First-principles data

| Formula | Space group | Case | Functional | Remark | Result | measured |
|---|---|---|---|---|---|---|
| ReSSe | P-6m2 | - | vdW-DF | - | calculated Eg 0.00 eV | ReSSe (alloy, P-1): optical gap = 1.39 eV (exciton peak in optical absorption) |
| Bi | - | sheet | DFT (LDA) | - | lowest ω_opt(Γ) (< 0 if imaginary) 118.5 cm-1 | - |
| Mn2As | P4/nmm | spins ferromagnetic | DFT-PBE | - | D(E) averaged from about 0.2 eV below to about 0.2 eV above EF 0.557 states/eV per atom; spin polarisation of the electronic states near the Fermi level -34.48 %; highest spin magnetic moment among all atomic sites 2.830 μ_B | Mn2As (Cu2Sb (C38) type, P4/nmm): ordered moment = 3.5 μB (for Mn, 298 K, B site, neutron diffraction) |
| PtAgAu2 | P2/m | - | DFT-PBEsol | - | mass density 17.74 g/cc; average nearest-neighbor distance 2.808 Å; unit-cell parameter a 5.010 Å; length of lattice vector b 2.821 Å; c lattice constant 13.84 Å; interaxial angle β in the conventional cell 90.55 deg | - |
| ordered NiP0.5As0.5 | Amm2 | (001) plane strained biaxially by -0.5% | PET-MAD-S 1.6 (machine-learned potential) | - | atomic volume 13.1 Å³/atom | - |
| AsPS4 | I-4 | - | DFT-PBE | - | calculated minimum direct band gap 1.194 eV | - |
| Ru2AsS | Pmm2 | under an applied pressure of 15 GPa | DFT-PBEsol | - | D(E) averaged from about 0.2 eV below to about 0.2 eV above EF 0.564 states/eV per atom; Fermi velocity averaged over the Fermi surface 3.660 10⁵ m/s | - |
| I-AuBr | - | (001) plane strained biaxially by +1.5% | optB88-vdW | - | atomic volume 29.6 Å³/atom | unstrained AuBr (I41/amd): volume = 27.85 Å³/atom (diffraction) |
| ordered Si0.5Sn0.5 | Fm-3m | - | PW91 | - | atomic volume 23.1 Å³/atom | - |
| Hf2CdP2 | P4mm | under an applied pressure of 10 GPa | DFT-PBEsol | - | atomic volume 20.8 Å³/atom | - |
| W3O5Se4 | Amm2 | on the lattice of W3O5S4 | DFT-PBE | - | calculated Eg 0.00 eV | - |
| AlCu | P4/mmm | ε = -2.25% along [110], all other strain components zero | PET-OMat-S (machine-learned potential) | without LO-TO splitting | ω_max(Γ) 274 cm-1 | - |
| LiC | Immm | (010) plane strained biaxially by +1% | PBEsol+D3(BJ) | - | atomic volume 11.1 Å³/atom | unstrained LiC (Immm): volume = 11.99 Å³/atom (diffraction) |
| ScGa2In3N6 | C2/m | - | DFT (LDA) | - | effective mass of electrons 0.14 m₀ | - |
| YScInN3 | I4mm | - | DFT-r2SCAN | - | hole effective mass (harmonic mean over directions) 0.405 m₀ | - |
| GdTaO4 | P2/c | - | DFT-PBEsol | - | atomic volume 12.5 Å³/atom | volume = 12.61 Å³/atom (diffraction) |
| MnCo4Ni3 | P-4m2 | +1% uniaxial strain along [001] | DFT-PBEsol | - | mean transverse normal strain -0.360 % | - |
| MgZn5Te6 | R3 | - | HSE06@PBE | - | calculated minimum direct band gap 2.220 eV | - |
| Pb3SnTi2O9 | Cmm2 | - | DFT-PBEsol | - | calculated minimum direct band gap 2.266 eV | - |
| Ba3ZrSn2O9 | P-3m1 | - | PBE0 | - | calculated minimum direct band gap 5.100 eV | - |
| InNaO | P4/mmm | (001) plane strained biaxially by +0.75% | DFT-PBE | - | perpendicular strain ε⊥ along the (001) normal -0.127 % | - |
| HfPtSi2 | Pmmm | - | PET-MAD-S 1.6 (machine-learned potential) | doubtful | formation energy per atom -0.60 eV/atom | - |
| LiMnSb2 | P4/nmm | at the lattice parameters of MgMnSb2 | DFT-PBEsol | - | average nearest-neighbor distance 2.834 Å; ⟨d⟩ from the Li site to its 12 NNs 3.165 Å | - |
| ordered In0.5Ga0.5P0.5As0.5 | Pmm2 | - | MACE-MPA-0 (machine-learned potential) | - | atomic volume 25.1 Å³/atom | - |
| ScGaO3 | R3c | -1% biaxial strain in the (0001) plane | DFT-PBE | - | unit-cell parameter a 5.177 Å; c lattice constant 14.08 Å; mass density 4.960 g/cc; average nearest-neighbor distance 1.970 Å; min. Sc–1NN distance 2.068 Å; d_max from Sc to its first coordination shell 2.180 Å | - |
| MoWS4 | P-3m1 | - | PBE+D3(BJ) | - | mass density 6.517 g/cc; average nearest-neighbor distance 2.403 Å; unit-cell parameter a 3.151 Å; c lattice constant 24.19 Å; ⟨d⟩ from the W site to its 6 NNs 2.407 Å | - |
| ZrPtS4 | P2/c | under an applied pressure of 4 GPa | HSE06@PBE | - | calculated Eg 1.03 eV | - |
| wurtzite InAs | P63mc | - | DFT-r2SCAN | without LO-TO splitting | ω_max(Γ) 212 cm-1 | InAs (P63mc): highest zone-centre phonon = 217.2 cm⁻¹ (nanostructure, 78 K, Raman scattering) |
| CsI | Pm-3m | at the lattice parameters of TlI | PBE+SOC | - | calculated minimum direct band gap 3.478 eV | CsI (B2 (CsCl type), Pm-3m): band gap = 6.4 eV (at zero pressure) |
| ordered Sn0.5Ge0.5 | P63mc | - | DFT-PBEsol | - | unit-cell parameter a 4.311 Å; c lattice constant 7.092 Å; mass density 5.567 g/cc; average nearest-neighbor distance 2.643 Å; min. Sn–1NN distance 2.643 Å; d_max from Sn to its first coordination shell 2.657 Å | - |
| ordered PbZnS0.5Se1.5 | Pm | - | DFT-PBE | doubtful | ⟨d⟩ from the Zn site to its 6 NNs 2.871 Å | - |
| BaAlSiH | P3m1 | +1% equibiaxial strain in (0001), other strain components zero | DFT-PBE | - | lowest ω_opt(Γ) (< 0 if imaginary) 133.7 cm-1 | - |